First-principles data

[GGA-PBE] SnSi6Ge7 [C2], biaxial ε∥ = +1%, (100) plane (remark: doubtful: it includes the strain energy of another functional's geometry): ΔE vs. the undeformed cell = -2.999 meV/atom
[non-SCC DFTB (tight binding)] high quartz (silica), uniaxial strain ∥ [0001]: +1% (remark: without LO-TO splitting): highest phonon wavenumber at q = 0 (without LO–TO splitting) = 1210 cm⁻¹ [experiment: unstrained SiO2 (P42/mnm): highest zone-centre phonon 966.2 cm⁻¹ (Raman)]